barium nitride hydride (Ba$_{2}$NH) (R$\bar{3}$m), ε$_{biax}$ = -0.5% in the (0001) plane
functional: PET-OMat-S (machine-learned potential)
volume: 25 Å³/atom
experiment: unstrained Ba2NH (R-3m): volume = 23.97 Å³/atom (293 K, diffraction)

AlWZrC (P6$_{3}$mc)
functional: DFT-r2SCAN
electronic DOS in a window of about ±0.2 eV centered on the Fermi energy: 0.462 states/eV per atom

fcc scandium dihydride
functional: DFT-PBE
electronic DOS in a window of about ±0.2 eV centered on the Fermi energy: 0.236 states/eV per atom
average v$_{F}$: 5.623 10⁵ m/s

CsO$_{3}$Br (R3m)
functional: DFT-PBEsol
C$_{44}$: 10.01 GPa
ω$_{max}$(Γ) of the simulation cell: 786.3 cm⁻¹
ν (Hill average): 0.254
polycrystalline P-wave velocity: 2.683 km/s
polycrystalline transverse sound velocity: 1.541 km/s
Θ$_{D}$ (elastic): 188.8 K

zinc-blende aluminum arsenide (F$\bar{4}$3m), uniaxial strain ∥ [001]: -1.6%
functional: DFT-PBEsol
remark: without LO-TO splitting
highest optical phonon frequency at Γ: 356 cm⁻¹
experiment: unstrained AlAs (zinc blende, F-43m): highest zone-centre phonon = 363 cm⁻¹ (Raman)

half-Heusler NbCoSb (F-43m)
functional: DFT-PBEsol
electronic DOS in a window of about ±0.2 eV centered on the Fermi energy: 1.533 states/eV per atom
average v$_{F}$: 2.082 10⁵ m/s
Voigt–Reuss–Hill shear modulus: 66.33 GPa
Young's modulus (Voigt–Reuss–Hill average): 176.6 GPa
C$_{11}$: 293.2 GPa
C$_{12}$: 115.2 GPa

rock-salt zirconium monocarbide, ε$_{biax}$ = +1.5% in the (001) plane
functional: DFT-r2SCAN
ρ(300 K): 20 micro-ohm cm
experiment: unstrained ZrC (Fm-3m): resistivity = 63.4 μΩ cm (293 K)

Al$_{2}$InAs$_{2}$Sb (I$\bar{4}$m2)
functional: DFT-PBE
E$_{form}$: -0.3 eV/atom

AlIr$_{2}$W (P4/mmm)
functional: DFT-PBE
E$_{form}$: -0.6 eV/atom

B1 lanthanum monoselenide
functional: DFT-r2SCAN
λ: 0.459
mean free path of electrons at 300 K: 5.437 nm
experiment: electron–phonon coupling constant = 0.42 (by McMillan's formula, quoted in Table S2 with specific-heat data)

In$_{2}$AlSc (P4/mmm)
functional: DFT-PBE
calculated energy band gap: 0.0 eV

zinc-blende beryllium selenide, ε$_{biax}$ = -0.75% in the (001) plane
functional: DFT-PBEsol
volume: 17 Å³/atom